| Compound | Symmetry | System | Functional | Remark | Result | observed |
|---|---|---|---|---|---|---|
| tetragonal GaAl2P3 | I-4m2, no. 119 | P = 2 GPa | HSE06 | - | calculated lowest direct bandgap 2.612 eV | - |
| orthorhombic Cs3TaSe2Po2 | Fmm2, no. 42 | - | GGA-PBEsol | without LO-TO splitting | highest Γ-point phonon frequency 282 cm^-1 | - |
| tetragonal Cu3AsSe4 | I-42m, no. 121 | uniaxial strain ∥ [001]: +1.6% | r²SCAN | - | volume 21 Å3/atom | - |
| cubic Na2LiMoF6 | Fm-3m, no. 225 | - | HSE06 | - | magnetization M 0.3 Bohr magnetons per atom | - |
| orthorhombic HfSi3C4 | Amm2, no. 38 | - | MVS | - | conduction-band effective mass 0.40 mₑ | - |
| orthorhombic Rb2PtSe2 | Immm, no. 71 | - | GGA-PBEsol | without LO-TO splitting | highest Γ-point phonon frequency 218 cm^-1 | - |
| SnGe2SeTe2 | P3m1 | - | r²SCAN+rVV10 | - | enthalpy of formation -0.2 eV/atom | - |
| rhombohedral Ca2MgAl3 | R-3m, no. 166 | - | HSE06 | - | calculated bandgap energy 0.0 eV | - |
| MgCo5 | P-62m | - | r²SCAN | doubtful: it relaxed to a cell whose proportions differ from the given one's by over 8%; without LO-TO splitting | highest Γ-point phonon frequency 347 cm^-1 | - |
| Ag2MnSnSe4 | I-42m | - | GGA-PBEsol | without LO-TO splitting | highest Γ-point phonon frequency 224 cm^-1 | - |
| Sc4Au6CuAg | I4mm | - | vdW-DF3-opt2 | - | density of states N(E) averaged over approximately E_F ± 0.4 eV 0.360 states/eV per atom | - |
| rocksalt TaC | Fm-3m, no. 225 | - | r²SCAN-L | - | volume 11 Å3/atom | volume = 11.04 Å³/atom (diffraction) |